crystal & space group & case & method & remark & result & observed \\
\hline
Ca$_2$MoO$_4$ & No. 139 & on the lattice of Sr2MoO4 & DFT-LDA & - & density of states within about 0.2 eV of the Fermi level 0.335 states/eV per atom & - \\
Ta2Mn3Al & P4/mmm & -1.2% biaxial strain in the (110) plane & DFT (PBEsol) & - & volume 13.3 Å³ per atom & - \\
WMoSeTe3 & P-6m2 & - & rev-vdW-DF2 & - & computed band gap 0.47 eV & - \\
Ta$_{11}$W & No. 65 & - & r2SCAN meta-GGA & - & lattice constant a 4.660 Å; lattice constant b 13.98 Å; lattice constant c 6.591 Å; density 16.81 g/cm³; mean distance to the nearest neighbour 2.830 Å & - \\
VCo$_6$Ge & No. 123 & - & BLYP & - & net moment 0.58 μB per atom & - \\
C8H24Cl2AgN4O8 & P-1 & - & r²SCAN+D3(BJ) & - & density of states within about 0.4 eV of the Fermi level 0.060 states/eV per atom & - \\
SrAu2SiS4 & I222 & - & DFT-LDA & - & mean electron mass 0.32 electron masses & - \\
Ga$_2$AlB$_2$P$_5$ & No. 160 & +2% uniaxial strain along [0001], other dimensions held & HSE06 hybrid DFT & - & computed smallest direct gap 1.716 eV & - \\
rock-salt ZrN & Fm-3m & - & MACE-MPA-0 (machine-learned potential) & - & shear modulus (Hill average) 127.1 GPa; Young's modulus (Hill average) 326.0 GPa; elastic constant C11 482.8 GPa; elastic constant C12 133.6 GPa; elastic constant C44 102.5 GPa; Poisson's ratio (Hill average) 0.283 & shear modulus 157 GPa (cubic rocksalt), Young's modulus 510 GPa (fcc), C11 471 GPa (rock salt), C12 88 GPa (295 K, neutron scattering), C44 138 GPa (295 K, neutron scattering), Poisson's ratio 0.22 (sound velocity) \\
In$_2$AlP$_2$As & No. 8 & - & HSE06 hybrid DFT & doubtful: it includes the strain energy of another functional's geometry & energy of formation -0.45 eV per atom & - \\
WIrCu$_4$ & No. 216 & - & r2SCAN meta-GGA & - & Poisson's ratio (Hill average) 0.315; longitudinal speed of sound in a polycrystal 5.234 km/s; transverse speed of sound in a polycrystal 2.719 km/s; elastic Debye temperature 392.9 K & - \\
B20 PdAl & - & - & HISS+SOC & - & volume 14.3 Å³ per atom & - \\